Calculated properties

Calculations on a nanosheet of ReS₄V with revPBE yield a calculated electronic band gap of 1.15 eV.
Calculations on GaIn₂SSe₂ (space group Cm) (+2.4% biaxial strain in the (100) plane) with PBE+D3(BJ) yield a calculated electronic band gap of 0.58 eV.
With PBE, we obtain for C₅HfSi₄ (space group P3m1) a calculated electronic band gap of 1.08 eV.
Calculations on HfO2 (space group P42/nmc) (at 3 GPa) with HSE06@PBE yield a calculated electronic band gap of 6.42 eV. In experiments on HfO2 (phase not stated) at ambient pressure, the band gap is 5.8 eV (approximate value).
With PBE, we obtain for Co2Cu (space group I4/mmm) a calculated electronic band gap of 0.00 eV.
Calculations on InN₈ScY₆ (space group R-3m) with PBEsol yield a calculated electronic band gap of 0.33 eV.
Calculations on IrS₄V (space group P2₁/c) (at 5 GPa) with r²SCAN yield a calculated electronic band gap of 0.00 eV.
Calculations on PbSe₂Ta (space group P-6m2) (-1% uniaxial strain along [11-20]) with r²SCAN yield a calculated electronic band gap of 0.00 eV. When unstrained PbSe2Ta (P-6m2) is measured, the band gap is 0 eV (a metal, no gap).
Calculations on B₂InP₃ (space group Cmcm) with PW91 yield a calculated electronic band gap of 0.00 eV.
Calculations on Al₂O₆SrZr (space group Imm2) (at 3 GPa) with PBEsol yield a calculated electronic band gap of 3.45 eV.
With PBEsol, we obtain for BaCa₂OPb (space group P4/mmm) a calculated electronic band gap of 0.00 eV.
With PW91, we obtain for Ba₆LiN₂Na (space group P-6m2) (+3% biaxial strain in the (0001) plane) a calculated electronic band gap of 0.00 eV.
Calculations on MoO₆W (space group Amm2) with HSE06@PBE yield a calculated electronic band gap of 3.05 eV.
With r²SCAN, we obtain for N₂SiZn (space group Ima2) a calculated electronic band gap of 0.00 eV.
With LDA, we obtain for Co₃Cs₂N₂S (space group P6/mmm) a calculated electronic band gap of 0.00 eV.
With PBE0@PBE, we obtain for F₃O₄PSn₃ (space group R3) a calculated electronic band gap of 5.53 eV. Experimentally, it has an optical gap of 4.31 eV (at room temperature, by diffuse reflectance, on a powder).
With PBE, we obtain for Pd₃PtSi₄ (space group Pm) (+1.2% biaxial strain in the (010) plane) a calculated electronic band gap of 0.00 eV.
Calculations on SSe₇Sn₈ (space group Pm) with LDA yield a calculated electronic band gap of 0.40 eV.
Calculations on ZnCdSn2O6 (space group R3) (+2.4% uniaxial strain along [0001]) with LDA yield a calculated electronic band gap of 1.33 eV.
With PBE, we obtain for La2WMoN6 (space group Pmm2) (at 10 GPa) a calculated electronic band gap of 0.00 eV.
With PBE, we obtain for SrPbTi2O6 (space group Fm-3m) (+0.75% uniaxial strain along [111]) a calculated electronic band gap of 1.86 eV. As measured, Pb0.5Sr0.5TiO3 (alloy) has an optical gap of 3.55 eV (film).
Calculations on NbAl3 (space group I4/mmm) (on the lattice of MoAl3) with PBE yield a calculated electronic band gap of 0.00 eV. When unstrained NbAl3 (phase not stated) is measured, the band gap is 0 eV (metallic, no gap).
With HSE06@PBE, we obtain for MgCdAs2O7 (space group C2) a calculated electronic band gap of 4.06 eV.
Calculations on wurtzite ZnS (space group P63mc) (+2% biaxial strain in the (0001) plane) with WC yield a calculated electronic band gap of 1.80 eV. In experiments on unstrained ZnS (2H, P63mc), the band gap is 3.91 eV (2 K, gap at Gamma).